Calculated properties

DFT-HSE06 gives an Ir<sub>Al</sub> center (site 2 of 3) in MoAl<sub>5</sub> (No. 182) (1 in 40) a substitution energy of -0.06 eV.
DFT-PBEsol predicts that a neutral P<sub>i</sub> center in ordered Ta<sub>0.5</sub>Nb<sub>0.5</sub>P (No. 7) (32-atom cell, from the pure elements) (remark: doubtful) has a defect formation energy of 3.48 eV.
DFT-HSE06 gives ZrSiO<sub>4</sub> (zirconium orthosilicate) (No. 15) a theoretical band gap of 6.00 eV. In experiments on ZrSiO4 (I41/amd), the band gap is 7.1 eV (estimate from synchrotron-excited luminescence spectra).
DFT-HSE06 gives Ti5As2S (Pbam) a density of states within about 0.4 eV of the Fermi level of 0.429 states/eV per atom.
optB86b-vdW gives a (10-10) thin film of CoAuSn<sub>4</sub> (about 8 Å thick ({211} on the underlying cubic axes), with Bi for the outermost Sn) (remark: doubtful: a label or description may not fit the structure that was computed) a density of states within about 0.2 eV of the Fermi level of 0.531 states/eV per atom.
DFT-PBEsol predicts that a (010)-oriented surface of MgCd<sub>3</sub>S<sub>3</sub>Se (No. 8) (10.3 Å film) has an ionization energy of 6.01 eV.
DFT-r2SCAN predicts that a neutral Zr<sub>Ni</sub> center (site 3 of 4) in Zr<sub>2</sub>TiNi<sub>9</sub> (No. 123) (48-atom cell) (remark: doubtful: the average over energy may be far from the value at the Fermi level itself, and can even change the other way) has a density of states within about 0.4 eV of the Fermi level of 0.319 states/eV per atom.
DFT-r2SCAN gives Sc<sub>5</sub>IrZn<sub>4</sub> (No. 123) a lattice constant a of 3.297 Å, a lattice constant c of 16.61 Å, a density of 6.240 g/cm³, a mean distance to the nearest neighbour of 2.849 Å and a shortest distance between two atoms of 2.800 Å.
DFT-PBEsol gives Sr<sub>2</sub>Zn<sub>4</sub>In<sub>3</sub>Ge (No. 21) a density of states within about 0.4 eV of the Fermi level of 0.378 states/eV per atom.
r²SCAN+D3(BJ) predicts that a (10-10)-oriented surface of Ca<sub>2</sub>Cu<sub>3</sub>Ga (No. 194) (4.6 Å film) has a work function of 2.65 eV.
DFT-PBEsol predicts that the (11-20) surface of HfNbWC3 (P3m1) (4.7 Å film) has a work function of 4.07 eV.
MACE-MPA-0 (machine-learned potential) gives RuIrCuAl (No. 99) an energy of formation of -0.19 eV/atom.